First-principles data

We ran optB88-vdW on Ag substituting for Mg in MgSc4CdAl2 (R-3m) (1 in 4) (remark: doubtful: it includes the strain energy of another functional's geometry) and found that its substitution energy is -0.3 eV.
When Ba4Y2ScInSe10 (Cm) is calculated with DFT (LDA) (remark: doubtful: it includes the strain energy of another functional's geometry), the formation energy is -1.8 eV per atom.
When Li substituting for Ge in GeSb2Te4 (R-3m) (1 in 4) is calculated with DFT-r2SCAN, the lattice constant a is 4.291 Å, the lattice constant c is 39.01 Å, the mean distance from the doped site to its 6 nearest neighbours is 2.943 Å and the change in volume per atom is -0.805 %.
When orthorhombic GeO4Sn (Immm, orthorhombic) is calculated with r2SCAN+rVV10, the volume is 11 Å³ per atom.
When trigonal Ge2Si3Sn (11-20) (P3m1, trigonal) (d_slab = 6.1 Å, hydrogen termination) is calculated with DFT (LDA), the calculated smallest direct gap is 1.483 eV.
When zinc-blende GaSb (110) (F-43m, cubic) (4.3 Å thick film) is calculated with DFT-HSE06, the ionization potential is 5.2 eV. In the lab, the (110) surface of GaSb (F-43m) shows an ionisation energy of 4.91 eV ((110) face).
When monoclinic Ag2Ni5 (C2/m, monoclinic) is calculated with DFT-PBE, the calculated band gap is 0.0 eV.
When Zn_Al in chalcopyrite AlCuTe2 (1 out of 8) is calculated with PET-OMAD-S (machine-learned potential), the substitution energy is 0.1 eV.
We ran SCAN on a neutral Hg vacancy in BaHg (Pm-3m) (32-atom cell, Ba-rich) (remark: doubtful: it includes the strain energy of another functional's geometry) and found that its formation energy is 0.0 eV.
When orthorhombic O4ScTa (Cmc21, orthorhombic) is calculated with DFT-r2SCAN, the calculated band gap is 3.9 eV.
We ran PET-OMat-S (machine-learned potential) on neutral Nb_Ta (site 1 of 3) in orthorhombic N6NbTa5 (Pmm2, orthorhombic) (24-atom host supercell, chemical potentials taken from the elemental phases) and found that its formation energy is 0.1 eV.
When orthorhombic O8Ti3W (Cmmm, orthorhombic) is calculated with PW91 (remark: doubtful), the density of states within about 0.4 eV of the Fermi level is 0.509 states/eV per atom.
We ran DFT-PBEsol on neutral N_i in beta-Ge3N4 (28 atoms per supercell) and found that its net spin moment of the cell is 1 μB and its largest spin moment on one atom is 0.212 μB.
When SnSi5Ge3C3 (Cm) is calculated with DFT-PBEsol, the mean distance from Ge to its 4 nearest neighbours is 2.374 Å and the mean distance from C to its 4 nearest neighbours is 2.032 Å.
We ran LAK on CuAgTl2Sn4P8 (C2) and found that its mean electron effective mass is 0.04 electron masses.
We ran DFT (LDA) on tetragonal CuZr2 (001) (I4/mmm, tetragonal) (16.6 Å thick film) and found that its work function is 4.3 eV.
We ran DFT-PBE on a (110) film of MgO (about 8 Å thick, with Ni for the outermost Mg) and found that its net magnetic moment is 0.1 μB per atom.
We ran DFT-PBE on B1 LuN (001) (11.8 Å thick film) and found that its surface energy is 1.2 J/m².
We ran r2SCAN+rVV10 on a sheet of monoclinic S3SeW2 (Cm, monoclinic) (1 ML) (remark: doubtful) and found that its electron affinity is 4.0 eV.
We ran rev-vdW-DF2 on tetragonal FeTe (P4/nmm, tetragonal) and found that its volume is 21 Å³ per atom. Measurements on FeTe (P63/mmc) find a volume of 17.67 Å³/atom (diffraction).
When orthorhombic AlIn2P3 (010) (Imm2, orthorhombic) (6.1 Å thick film) is calculated with DFT-PBEsol, the surface energy is 0.8 J/m².
When neutral v_N (next to 1 Ga) in hexagonal AlGaN6Sr6 (P-6, hexagonal) (28 atoms per supercell) is calculated with PBE0 (remark: doubtful), the net spin moment of the cell is 0.000 μB and the largest spin moment on one atom is 0.000 μB.
When cubic SeTe3Zn4 (P-43m, cubic) is calculated with MACE-MPA-0 (machine-learned potential), the volume is 28 Å³ per atom.
We ran MACE-MPA-0 (machine-learned potential) on tetragonal C2Mn7V (P4/mmm, tetragonal) and found that its volume is 11 Å³ per atom.
We ran DFT-PBEsol on trigonal Si2Sn (P3m1, trigonal) (remark: doubtful: the gap is so narrow that the bands may be crossed or inverted) and found that its calculated smallest direct gap is 0.086 eV.
When cubic Co3Ni5Sn4V4 (P-43m, cubic) is calculated with AM05, the density of states within about 0.4 eV of the Fermi level is 1.460 states/eV per atom and the largest spin moment on one atom is 0.000 μB.
When N_C in tetragonal CFe2Li2S (P4mm, tetragonal) (1 out of 4) is calculated with DFT-PBEsol, the substitution energy is -0.9 eV.
When neutral Sn_Si in cubic Ge4Si3Sn (P-43m, cubic) (32-atom host supercell, chemical potentials taken from the elemental phases) is calculated with LAK, the formation energy is 0.1 eV.
When rhombohedral CuO2Ti (11-20) (R-3m, rhombohedral) (4.4 Å thick film) is calculated with DFT-PBE, the density of states within about 0.2 eV of the Fermi level is 0.331 states/eV per atom.
We ran MACE-MPA-0 (machine-learned potential) on rhombohedral CHfNZr (11-20) (R3m, rhombohedral) (9.8 Å thick film) and found that its surface energy is 2.8 J/m².
We ran DFT-r2SCAN on S_I in trigonal ClI2K3 (P-3m1, trigonal) (1 out of 8) and found that its net spin moment of the cell is 1 μB.
When Sb_Te in trigonal MoSe3TaTe (P3m1, trigonal) (1 out of 4) is calculated with PBE+D3(BJ), the density of states within about 0.4 eV of the Fermi level is 0.404 states/eV per atom.